We ran r²SCAN on Mo₂Pt₄NiSi₅ in No. 6 (+1% strain applied along the [001] axis) and found that its cell parameter a is 5.481 Å, its cell length b is 3.400 Å, its c lattice constant is 9.471 Å, its density is 11.03 g/cm3, its mean nearest-neighbour distance is 2.424 Å and its minimum first-shell distance around Mo is 2.473 Å.
We ran r²SCAN on ZrNbRu₂Si₂ in No. 6 (-1% equibiaxial strain in (010)) and found that its cell parameter a is 6.484 Å, its cell length b is 3.807 Å, its c lattice constant is 11.07 Å, its density is 8.066 g/cm3, its mean nearest-neighbour distance is 2.532 Å and its minimum first-shell distance around Si is 2.429 Å.
We ran GGA-PBEsol on Si₂GeSn in No. 160 and found that its cell parameter a is 4.064 Å, its c lattice constant is 20.11 Å, its density is 4.288 g/cm3 and its mean nearest-neighbour distance is 2.446 Å.
When Mn₂SSe in No. 12 is calculated with GGA-PBEsol, the cell parameter a is 6.295 Å, the cell length b is 3.658 Å, the c lattice constant is 6.343 Å, the density is 5.338 g/cm3, the mean nearest-neighbour distance is 2.539 Å and the angle between the a and c axes of the conventional cell is 109.8 °.
When GeSiO₄ in No. 65 is calculated with GGA-PBEsol, the cell parameter a is 6.064 Å, the cell length b is 6.130 Å, the c lattice constant is 2.782 Å, the density is 5.290 g/cm3, the mean nearest-neighbour distance is 1.808 Å and the minimum first-shell distance around O is 1.797 Å.
We ran GGA-PBE on berlinite-type GaPO₄ and found that its cell parameter a is 5.010 Å, its c lattice constant is 11.26 Å, its density is 3.353 g/cm3, its mean nearest-neighbour distance is 1.596 Å, its minimum first-shell distance around P is 1.547 Å and its maximum first-shell bond length around phosphorus is 1.547 Å. In experiments on it, a = 4.903, c = 11.051 Å (291 K, powder X-ray diffraction) and the density is 3.57 g/cm³ (α-quartz homeotype, single crystal, 298 K).
We ran GGA-PBE on GaHfN₂F in No. 187 and found that its cell parameter a is 3.426 Å, its c lattice constant is 6.117 Å, its density is 7.883 g/cm3 and its mean nearest-neighbour distance is 1.987 Å.
We ran GGA-PBEsol on Cu3Au-type TaIr₃ and found that its cell parameter a is 3.883 Å, its density is 21.48 g/cm3 and its mean nearest-neighbour distance is 2.746 Å. In the lab, TaIr3 (Pm-3m) shows a = 3.889 Å (diffraction) and a density of 20.6 g/cm³ (approximate).
We ran rev-vdW-DF2 on GeZnSSe in No. 187 and found that its cell parameter a is 3.887 Å, its density is 3.893 g/cm3 and its mean nearest-neighbour distance is 2.430 Å.
When Ni₂GaBi in No. 26 (-2.4% strain applied along the [001] axis) is calculated with GGA-PBEsol, the cell parameter a is 3.734 Å, the cell length b is 6.071 Å, the c lattice constant is 5.576 Å, the density is 10.40 g/cm3, the mean nearest-neighbour distance is 2.444 Å and the minimum first-shell distance around Bi is 2.603 Å.
When a sheet of CoNiO4 (-1% uniaxial strain along a shortest lattice vector) is calculated with GGA-PBEsol, the cell parameter a is 2.760 Å, the cell length b is 4.841 Å, the mean nearest-neighbour distance is 1.850 Å, the thickness d from the bottommost to the topmost atom is 1.871 Å, the minimum first-shell distance around Ni is 1.855 Å and the maximum first-shell bond length around nickel is 1.863 Å.
We ran PBE+U on Co₂VAsO₇ in No. 8 and found that its cell parameter a is 6.489 Å, its cell length b is 8.700 Å, its c lattice constant is 4.964 Å and its angle between the a and c axes of the conventional cell is 102.7 °.